Simulation summary

| Crystal | Symmetry | Case | Theory | Mean atomic volume [Å3/atom] | experiment |
|---|---|---|---|---|---|
| Nb2Ru2CN | Pm | - | PET-OMat-S (machine-learned potential) | 12 | - |
| ordered ZrTiSi0.25Ge0.75 | #107 | - | DFT-PBEsol | 18 | - |
| TaSiAs | P4/nmm | - | PET-OMAD-S (machine-learned potential) | 16 | volume = 16.03 Å³/atom (diffraction) |
| SrCaGe | #216 | - | DFT-HSE06 | 34 | SrCaGe (Pnma): volume = 30.77 Å³/atom (diffraction) |
| L12 Pt3Pb | #221 | - | DFT-PBEsol | 17 | volume = 16.71 Å³/atom (diffraction) |
| SrGaTaO5 | C2/c | - | DFT-PBEsol | 14 | - |
| Be2Cd2Se3Te | Pm | - | DFT-PBEsol | 23 | - |
| AlHf4N4 | #87 | at 8 GPa | GAM | 12 | - |